spinel CdRh2O4
functional: HSE
calculated band gap: 2.75 eV

orthorhombic HgZn2S3 (Imm2)
functional: M06-2X
calculated band gap: 4.72 eV

Ba2PCl (R-3m)
functional: GGA-PBEsol
calculated band gap: 1.04 eV

Ba2ZrTiO6 (Fm-3m), +1.5% uniaxial strain along [111]
functional: HSE
calculated band gap: 3.80 eV
lab value: unstrained Ba2ZrTiO6 (alloy, Pm-3m): band gap 3.3 eV (diffuse reflectance)

Eu2Cu2In (Immm)
functional: HSE
calculated band gap: 0.00 eV

rhombohedral Ti2NP (R3m)
functional: HSE12
calculated band gap: 0.00 eV

monoclinic SiSe2 (C2/c)
functional: HSE06+D3
calculated band gap: 2.94 eV
lab value: SiSe2 (phase not stated): band gap 2.4 eV

tetragonal YMo2Al4 (I4/mmm)
functional: HSE
calculated band gap: 0.00 eV

Ba2Bi2O2Te2S (C2/m)
functional: HSE
calculated band gap: 1.78 eV

VMnIrPt (Pmmm)
functional: GGA-PBEsol
remark: doubtful
calculated band gap: 0.00 eV

orthorhombic Ga3B2P5 (Imm2)
functional: BLYP
calculated band gap: 0.91 eV

stannite-type Cu2HgSnS4
functional: HSE
calculated band gap: 0.85 eV
lab value: band gap 0.9 eV (powder, diffuse reflectance)

orthorhombic VRh2Ag (Ama2)
functional: HSE
calculated band gap: 0.00 eV

tetragonal Zn4CuGaAs (P4/mmm)
functional: r2SCAN+SOC
calculated band gap: 0.00 eV

orthorhombic Li3Cl2At (Imm2)
functional: GGA-PBEsol
calculated band gap: 3.18 eV

Be5Ti (P6/mmm), on the lattice of Be5Zr
functional: WC+SOC
calculated band gap: 0.00 eV

trigonal HgCd2SSe2 (P3m1), constrained to the HgZn2SSe2 lattice
functional: MS-B86bl
calculated band gap: 0.35 eV

Mo2TiSe6 (C2/m), on the lattice of Zr2TiSe6
functional: HSE
calculated band gap: 0.00 eV

tetragonal VZn2Ga (P4/mmm)
functional: HSE
calculated band gap: 0.00 eV

wurtzite SiGe (P63mc), +1.2% shear strain between [11-20] and [0001]
functional: GFN1-xTB (tight binding)
calculated band gap: 0.45 eV
lab value: Si0.5Ge0.5 (alloy, amorphous): optical gap 1.45 eV (film, hydrogenated a-Si,Ge:H, about 50 at.% Ge, glow discharge, Tauc plot)

Cs4Si2AsP3 (Cm)
functional: evGW@r2SCAN
calculated band gap: 2.73 eV

monoclinic Hf2TaMoS4Se4 (C2/m)
functional: HSE06+D3(BJ)
remark: not the ground state
calculated band gap: 0.00 eV

tetragonal Li2MgSnSe4 (I-4)
functional: HSE
calculated band gap: 2.82 eV
lab value: Li2MgSnSe4 (orthorhombic): band gap 2.62 eV

orthorhombic BaSr3Co2Pd2N2 (Fmmm)
functional: HSE
calculated band gap: 0.00 eV

tetragonal SrTiPt2In (I-4m2), constrained to the SrTiPt2Al lattice
functional: HSE
calculated band gap: 0.00 eV

trigonal HfZrSe2Te2 (P-3m1), ε_biax = -0.5% in the (0001) plane
functional: HSE06+D3(BJ)
calculated band gap: 0.00 eV

tetragonal Co2RhAl3 (P4/mmm)
functional: GGA-PBEsol
calculated band gap: 0.00 eV

WSi3C4 (Amm2)
functional: HSE
calculated band gap: 0.00 eV

tetragonal Al2Se5 (I4/m), ε_biax = +1% in the (001) plane
functional: HSE
calculated band gap: 2.37 eV

hexagonal HfGe2 (P6222)
functional: rev-vdW-DF2
calculated band gap: 0.00 eV
lab value: HfGe2 (Cmcm): band gap 0 eV (a metal, no gap)

rhombohedral CaZn2Al (R-3m)
functional: GGA-PBEsol
calculated band gap: 0.00 eV

Al2PBi (I-42d)
functional: HSE
calculated band gap: 1.47 eV